Calculated properties

compound & space group & system & theory & result & expt. \\
\hline
BaCrHO2 & Amm2 & - & r2SCAN & density ρ 5.71 g/cm^3; cohesive energy of the solid 4.81 eV atom⁻¹ & - \\
LiBi & P4/mmm & no spin & r2SCAN & shear modulus G 11 GPa; Young's modulus (Y) 29 GPa & - \\
thallous tetrafluoroborate (TlBF$_{4}$) & F-43m & - & HSE06 & cell volume per atom 36.0 Å³ per atom & TlBF4 (Pnma): volume 16.17 Å³/atom (diffraction) \\
YNiO3 & R-3 & - & r²SCAN+U & highest magnetic moment on any atom 1.47 μ_B; volume magnetization μ$_{0M}$ 0.22 T; FM stabilisation energy against the most favourable competing order 30 meV per magnetic atom & YNiO3 (monoclinic perovskite, P21/c): ordered moment 1.4 μB (for Ni, Ni2+ site of charge-disproportionated structure) \\
Zr$_{3}$W$_{2}$Ir$_{3}$ & P6$_{3}$/mcm & - & PBE & magnetic moment 0.00 μB/atom & - \\
ThZnGe & P6$_{3}$/mmc & - & PBE & computed bandgap energy 0.00 eV & - \\
TlSbO$_{3}$ & R-3 & - & HSE06 & computed minimum direct band gap 3.39 eV & - \\
ClO2F & Cm & - & r²SCAN+rVV10 & density ρ 2.26 g/cm^3; cohesive energy of the solid 2.28 eV atom⁻¹ & - \\
La2MgTiO6 & P21/c & - & DD-r²SCANH with spin-orbit coupling & computed bandgap energy 5.64 eV & - \\
ReNF & Pna2$_{1}$ & non-spin-polarized & r2SCAN & shear modulus G 86 GPa; Young's modulus (Y) 228 GPa & - \\
TaVSi & P-62m & - & r2SCAN & highest magnetic moment on any atom 1.16 μ_B; volume magnetization μ$_{0M}$ 0.33 T; Fermi-level spin polarization magnitude 23 %; FM stabilisation energy against the most favourable competing order 100 meV per magnetic atom & - \\
double perovskite Sr$_{2}$NdBiO$_{6}$ & - & - & r2SCAN & cell volume per atom 15.6 Å³ per atom & volume 15.40 Å³/atom (diffraction) \\
LuCuS2 & R-3m & - & r²SCAN+rVV10 & cell volume per atom 18.0 Å³ per atom & LuCuS2 (Pnma): volume 20.06 Å³/atom (diffraction) \\
NaPt$_{3}$O$_{6}$ & Cmmm & - & r2SCAN & E$_{f}$ -0.86 eV atom⁻¹ & - \\
VCoNi$_{2}$ & I4/mmm & non-spin-polarized & r2SCAN & E$_{f}$ -0.09 eV atom⁻¹ & - \\
HfVF$_{6}$ & Fm-3m & - & PBE & bulk modulus K 76 GPa & - \\
EuCd & Pm-3m & - & r2SCAN & shear modulus G 21.2 GPa; Young's modulus (Y) 53 GPa & - \\
lanthanum mononitride (LaN) & Cmcm & - & PBE & magnetic moment 0.00 μB/atom & - \\
BaAlBO$_{4}$ & F-43m & - & HSE06 & magnetic moment 0.00 μB/atom & - \\
P2BrCl7 & P21 & - & r²SCAN+D4 & E$_{hull}$ (compound itself excluded from the hull) 48 meV atom⁻¹ & - \\
Na2LiAlF6 & P21/c & - & G0W0@r²SCAN & computed direct–fundamental quasiparticle gap difference (G₀W₀, electron–hole interaction neglected) 0.00 eV & - \\
Si$_{3}$H$_{7}$O$_{2}$(OH) & P1 & - & r²SCAN+D4 & density ρ 1.39 g/cm^3 & - \\
plumbous sulfate (PbSO$_{4}$) & I4$_{1}$/a & - & r2SCAN & E$_{f}$ -1.56 eV atom⁻¹ & PbSO4 (orthorhombic, Pnma): formation enthalpy -920 kJ/mol \\
Fe4NbO8 & Cc & - & r²SCAN+U & cell volume per atom 11.4 Å³ per atom & - \\